Computed values

According to hybrid DFT (HSE06), Ba2Se3 (P-1) has a calculated E_g (direct) of 2.234 eV.
According to MN15-L, Hf2Sn (I4/mmm) (+3% biaxial strain in the (001) plane, other dimensions held) has a mean Fermi speed of 3.525 10⁵ m/s.
At the DFT (r2SCAN) level, Hg6S4SeTe (Cm) shows a cell volume per atom of 28.1 Å^3/atom.
According to HSE12s, UCu2Ge2 (P4/nmm) has a net magnetic moment μ of 0.43 μB/atom. Measurements on UCu2Ge2 (I4/mmm) find a saturation moment per atom of 0.176 μB.
According to hybrid DFT (HSE06), PbHg2Zn3Se6 (Pmm2) has a strong-absorption onset (α = 10 μm⁻¹) of 2.323 eV, a reflectance (589 nm) of 26.02 %, a n(589 nm) of 3.045, an imaginary part of the refractive index at 589 nm of 0.316, a n(193 nm) of 2.258 and an imaginary part of the refractive index at 193 nm of 1.669.
According to hybrid DFT (HSE06), NbMoTe4 (R3m) (under 1.5 GPa) has a calculated bandgap of 0.00 eV.
According to DFT-PBEsol, Ti2Pt3 (Cmcm) (ε_[001] = +1.6%, uniaxial) has a density of states within about 0.2 eV of the Fermi energy of 0.637 states/eV per atom, an E_strained − E_unstrained of 2.863 meV atom⁻¹ and a uniaxial normal stress (compression negative) of 4.014 GPa.
At the DFT-PBEsol level, rhombohedral CdTiO3 (under 2 GPa) shows a cell volume per atom of 11.6 Å^3/atom. When CdTiO3 (R-3) at ambient pressure is measured, the volume is 11.85 Å³/atom (diffraction).